Computed values

* α-Ge: LAK V/N 24.0 Å³/atom [lab value: volume 22.63 Å³/atom (298 K, diffraction)]
* GeHfO8Si2 (space group Cmm2, #35): DFT (PBEsol) effective mass of electrons 0.44 m_0
* As2B5P3 (space group R3m, #160), -1.5% uniaxial strain along [0001]: PET-OMAD-S (machine-learned potential) V/N 12.2 Å³/atom
* Se4SnV (space group P2/m, #10): PBE+D3(BJ) ⟨dNN⟩ (Se site, 3-fold coordination) 2.621 Å